{"formula": "NbNi3", "sg": "Pmmn", "experiment": "a = 4.26, b = 5.116, c = 4.565 Å (diffraction, on the paper's own axes)", "xc": "DFT-r2SCAN", "unit cell dimension a [Å]": 4.217, "lattice constant b [Å]": 5.063, "c-axis lattice parameter [Å]": 4.511, "mass per unit volume [g/cm3]": 9.276, "nearest-neighbor distance averaged over all atoms [Å]": 2.503, "shortest interatomic distance [Å]": 2.492}
{"formula": "Ag3Au", "sg": "C2/m", "xc": "DFT (LDA)", "unit cell dimension a [Å]": 18.60, "lattice constant b [Å]": 2.845, "c-axis lattice parameter [Å]": 4.904, "mass per unit volume [g/cm3]": 13.38, "nearest-neighbor distance averaged over all atoms [Å]": 2.818, "conventional unit-cell parameter β [degrees]": 95.21}